DFT results

We ran rev-vdW-DF2 on tetragonal BiFS₂Sr in P4/nmm and found that its volume is 22.9 Å³ per atom. In the lab, BiFS2Sr (P4/nmm) shows a volume of 22.98 Å³/atom (300 K, diffraction).

We ran PBE+D3(BJ) on α-silver(II) fluoride in Pbca and found that its volume is 14.4 Å³ per atom. In the lab, it shows a volume of 13.80 Å³/atom (diffraction).

We ran DFT (PBEsol) on cubic potassium hexachlorotungstate(IV) in Fm3̄m and found that its volume is 25.2 Å³ per atom.

We ran r2SCAN+rVV10 on rhombohedral InO₃Sc in R3̄ and found that its volume is 12.1 Å³ per atom.